Computed values

SCAN predicts that Li2NaSb (Fm-3m) (on the lattice of Li2NaBi) (remark: doubtful; without LO-TO splitting) has a highest optical phonon frequency at Γ of 323 1/cm.

PET-MAD-S 1.6 (machine-learned potential) predicts that CuIn2PS2 (I-4m2) (remark: without LO-TO splitting) has a highest optical phonon frequency at Γ of 337 1/cm.

MACE-MPA-0 (machine-learned potential) gives MnCoTi2O6 (R3) (remark: not the ground state; without LO-TO splitting) a highest optical phonon frequency at Γ of 747 1/cm.

GFN1-xTB (tight binding) predicts that GaAl3As4 (Amm2) (remark: without LO-TO splitting) has a highest optical phonon frequency at Γ of 344 1/cm.

As measured, unstrained ZrTiO4 (zirconium titanate, Zr/Ti disordered, Pbcn) has a highest zone-centre phonon of 790 cm⁻¹ (powder, Raman spectroscopy). PBEsol gives zirconium titanate (ZrTiO4) (I-4m2) (-0.5% uniaxial strain along [110]) (remark: without LO-TO splitting) a highest optical phonon frequency at Γ of 663 1/cm.

PBEsol gives Ga2PAs (P3m1) (-3% biaxial strain in the (10-10) plane) (remark: without LO-TO splitting) a highest optical phonon frequency at Γ of 374 1/cm.

PET-OMat-S (machine-learned potential) predicts that W6Mo (Fmmm) (remark: without LO-TO splitting) has a highest optical phonon frequency at Γ of 232 1/cm.

SevenNet-l3i5 (machine-learned potential) gives MgZnHf2O6 (R3) (remark: without LO-TO splitting) a highest optical phonon frequency at Γ of 635 1/cm.

PBE+D3(BJ) gives MgCdTe2 (P-4m2) (+2.4% uniaxial strain along [001], other dimensions held) (remark: without LO-TO splitting) a highest optical phonon frequency at Γ of 273 1/cm.

PET-OMAD-S (machine-learned potential) predicts that V6BiN2 (P312) (remark: without LO-TO splitting) has a highest optical phonon frequency at Γ of 643 1/cm.

PBEsol gives a 2D sheet of zirconium(IV) telluride (ZrTe2) (+0.75% biaxial strain in its plane) (remark: without LO-TO splitting) a highest optical phonon frequency at Γ of 215 1/cm.

Tersoff (force field) gives GeSi2 (C2/m) (-1.5% biaxial strain in the (001) plane) (remark: without LO-TO splitting) a highest optical phonon frequency at Γ of 547 1/cm.

PBE gives MgZnO2 (R3m) (+2.4% uniaxial strain along [11-20]) (remark: without LO-TO splitting) a highest optical phonon frequency at Γ of 524 1/cm.

MACE-MPA-0 (machine-learned potential) gives AgCuAl3 (R3m) (remark: without LO-TO splitting) a highest optical phonon frequency at Γ of 273 1/cm.

PBEsol predicts that Li2RuAl (F-43m) (remark: without LO-TO splitting) has a highest optical phonon frequency at Γ of 457 1/cm.

Measurements on unstrained SiC (3-layer polytype, F-43m) find a highest zone-centre phonon of 795 cm⁻¹ (Raman). PBE gives wurtzite carborundum (-0.75% biaxial strain in the (0001) plane) (remark: without LO-TO splitting) a highest optical phonon frequency at Γ of 831 1/cm.

MACE-MPA-0 (machine-learned potential) gives Ta3NbC4 (Pm-3m) (remark: without LO-TO splitting) a highest optical phonon frequency at Γ of 540 1/cm.

LDA gives SnMoSe4 (P2/m) (remark: without LO-TO splitting) a highest optical phonon frequency at Γ of 253 1/cm.

PBEsol predicts that ZnGaPS (R3m) (-1.5% biaxial strain in the (0001) plane, other dimensions held) (remark: without LO-TO splitting) has a highest optical phonon frequency at Γ of 387 1/cm.

PET-OMat-S (machine-learned potential) predicts that PdPtGeSi (Pmn21) (remark: without LO-TO splitting) has a highest optical phonon frequency at Γ of 354 1/cm.

PBEsol gives Zr2PtCu (P4/mmm) (remark: without LO-TO splitting) a highest optical phonon frequency at Γ of 225 1/cm.

In the lab, unstrained GaSe (hexagonal layered (beta), P63/mmc) shows a highest zone-centre phonon of 306.4 cm⁻¹ (single crystal, Raman scattering). PBE+D3(BJ) predicts that beta-gallium monoselenide (P63/mmc) (+1.6% biaxial strain in the (0001) plane) (remark: without LO-TO splitting) has a highest optical phonon frequency at Γ of 300 1/cm.

Experimentally, unstrained TiO2 (rutile, P42/mnm) has a highest zone-centre phonon of 826 cm⁻¹ (Raman). r²SCAN predicts that rutile TiO2 (P42/mnm) (+1.5% biaxial strain in the (001) plane) (remark: without LO-TO splitting) has a highest optical phonon frequency at Γ of 783 1/cm.

MACE-MPA-0+D3(BJ) (machine-learned potential) predicts that AlBN2 (P-6m2) (at 2 GPa) (remark: without LO-TO splitting) has a highest optical phonon frequency at Γ of 1256 1/cm.